Calculations on Na2Ba2In [P4/mbm] with r2SCAN meta-GGA yield an atomic volume of 40.5 Å^3/atom.
With strained cells' levels (r2SCAN, without spin-orbit coupling), we obtain for Sr4ZrN4 [P-1] a DP constant for holes of 2.8 eV.
With r2SCAN+rVV10, we obtain for SnN2 [Pa-3] a formation enthalpy of 0.24 eV atom⁻¹.
Calculations on Hf₃AlN₂ [P6₃/mmc] with r2SCAN meta-GGA yield an atomic volume of 14.2 Å^3/atom.
Calculations on Al5As3Se2S [Pmm2] (carriers: both) with PBEsol, with the gap widened to HSE06's yield an ε∞ (scissor-corrected to the HSE06 gap) of 6.4 and an ε_static (Eg widened to the HSE06 value) of 9.1.
Calculations on BaSr₂P₂O₈ [R3̄m] with r2SCAN meta-GGA yield a bulk modulus of 91 GPa.
Calculations on the Ga₇AgBa₂ (113) surface [P4̄m2] with r2SCAN meta-GGA yield a surface energy γ of 0.81 J m-2.
With HSEsol, we obtain for AlMg₂AgTe₄ [I4̄2m] a net spin moment of 0.00 Bohr magnetons per atom.
Calculations on Ca4OsN4 [P-1] with G0W0 from r2SCAN yield a hot-electron lifetime at 2 eV (G0W0) of 3.5 fs, a G0W0 electron inelastic mean free path at 2 eV of 0.6 nm, a G0W0 electron inelastic mean free path at 5 eV of 0.3 nm, a G0W0 hole lifetime at 2 eV of 5.9 fs and a hole λ_inel (2 eV, G₀W₀) of 0.5 nm.
With r2SCAN meta-GGA, we obtain for Ba4Ga2O7 [P21/c] an atomic volume of 17.5 Å^3/atom. When it is measured, the volume is 17.47 Å³/atom (diffraction).
Calculations on V₂Tb₂O₇ [Fd3̄m] with r2SCAN meta-GGA (remark: 4f moments left out) yield a net spin moment of 0.18 Bohr magnetons per atom.
With r2SCAN meta-GGA, we obtain for Mo9Se11 [P63/m] a bulk modulus of 37 GPa.
Calculations on Ba₂B₄Se₁₃ [P2₁/c] with HSE06 hybrid DFT yield a calculated Eg^dir of 2.25 eV.
Calculations on Sr2Ga3Sn [Fmmm] with r2SCAN meta-GGA yield a net spin moment of 0.00 Bohr magnetons per atom.
Calculations on Sc4PtAl [F-43m] (compare: mixture) with LDA against the same mixture relaxed again yield a ΔE_LDA vs. competing-phase mixture of 19 meV per atom.
Calculations on MoAl₆O₁₂ [R3̄] with r2SCAN meta-GGA yield a volumetric mass density of 4.36 g/cm3, an energy above the lowest-energy combination of other phases of 156 meV per atom and a cohesive energy Ec of 6.13 eV atom⁻¹.
Calculations on scheelite-type yttrium arsenate with r2SCAN meta-GGA yield a lattice thermal conductivity along the a axis at 300 K from the Boltzmann transport equation with r2SCAN of 12.99 W/mK, a lattice contribution to the thermal conductivity along b at 300 K (Boltzmann transport, r2SCAN meta-GGA) of 12.99 W/mK, a lattice thermal conductivity κL in the c direction at 300 K from the phonon BTE with the r2SCAN functional of 8.88 W/mK, a r2SCAN BTE mean free path Λ50 at 50% thermal conductivity accumulation at 300 K of 29.3 nm, an average lattice thermal conductivity κL at 300 K without isotope scattering (Boltzmann transport equation, r2SCAN) of 11.63 W/mK and a r2SCAN BTE 4ph share of heat-carrying phonon scattering at T = 300 K of 2.6 %.
With r2SCAN meta-GGA, we obtain for lithium thiogallate (LiGaS₂) [Pna2₁] (remark: without LO-TO splitting) a highest phonon wavenumber at q = 0 (without LO–TO splitting) of 401 cm^-1.
Calculations on MnPtAl [P63/mmc] with r2SCAN, for the best-conducting or the mean polarisation (remark: above a zero of ε1 at 3.79 eV that is too damped to count) yield an Epl of the lowest plasmon mode (best-conducting or average polarization) of 17.71 eV.
With r2SCAN+rVV10, we obtain for boron nitride (BN) [P6₃/mmc] an atomic volume of 9.5 Å^3/atom. As measured, it has a volume of 9.04 Å³/atom (diffraction).
Calculations on ZrNa₂TeO₆ [P2₁/c] with HSE06 hybrid DFT yield a calculated band-gap energy of 4.68 eV.
With r2SCAN meta-GGA, we obtain for the Ni₃Ca (101̄1) surface [R3̄m] a surface energy γ of 1.44 J m-2.
With linear response in r2SCAN, we obtain for SrPd2Ge2 [I4/mmm] an e-ph coupling parameter λ from the r²SCAN meta-GGA of 0.77.
Calculations on NiCaSi₂ [Cmcm] with r2SCAN meta-GGA yield a 58.4 nm reflectivity calculated with time-dependent DFT of 2.9 %, a 30.4 nm reflectivity calculated with time-dependent DFT of 1.02 %, a TD-DFT optical penetration depth δp at λ = 58.4 nm of 27.5 nm and a TD-DFT optical penetration depth δp at λ = 30.4 nm of 25.0 nm.
With first-order quasi-harmonic phonons in HSE06 (with r2SCAN's k-mesh correction), we obtain for YNiGe [Pnma] a HSE06 volume at 300 K including vibrational effects of 17.82 Å^3/atom and a proportion of the positive thermal expansion contribution cancelled by negative-Grüneisen phonons at 300 K in HSE06 of 0.00 %.
With HSE06 hybrid DFT, we obtain for Cu2Al2Te3S [C2] a calculated Eg^dir of 2.10 eV, a volumetric mass density of 4.92 g/cm3 and an energy above the lowest-energy combination of other phases of 33 meV per atom.
Calculations on the (001) surface of VS3 [P21/m] with r2SCAN+rVV10 yield a surface energy γ of 0.18 J m-2.
With r2SCAN meta-GGA, we obtain for TaTi₅C₆ [C2/m] a formation enthalpy of -0.98 eV atom⁻¹.
With r2SCAN meta-GGA, we obtain for the (21-34) surface of In3SnO6 [R-3] a surface energy γ of 0.64 J m-2.
With r2SCAN+DMFT at 600 K with J = 0.57 eV and a fixed double counting, paramagnetic, with an assumed rate for phonons, we obtain for GaCo₄Mn₃ [I4/mmm] (j: 0.57, double counting: fixed, bands: r2scan, kelvin: 600) a DMFT-calculated dc resistivity in the PM phase at 600 K of 119 micro-ohm cm and a thermopower S (DMFT, PM phase, 600 K) of -9 μV K⁻¹.
Calculations on CoSrBaN₂ [C2/m] with r2SCAN meta-GGA yield a r2SCAN BTE mean free path Λ50 at 50% thermal conductivity accumulation at 300 K of 10.4 nm and a r2SCAN BTE 4ph share of heat-carrying phonon scattering at T = 300 K of 7.6 %.
With Boltzmann equation in r2SCAN, we obtain for Mg₂TeO₅ [C2/c] (temperature: 300) an average lattice thermal conductivity at 300 K from the Boltzmann transport equation with r2SCAN of 10.42 W/mK, a smallest principal value of the lattice thermal conductivity tensor at 300 K calculated with the r²SCAN functional of 8.62 W/mK, a lattice thermal conductivity anisotropy ratio κ_max/κ_min at 300 K (BTE, r2SCAN) of 1.58, a mean relative spectral width of the phonon modes at 300 K from Boltzmann transport theory at the r²SCAN level of 1.47 % and a relative coherence contribution to the lattice thermal conductivity at 300 K (BTE, r2SCAN) of 4.65 %.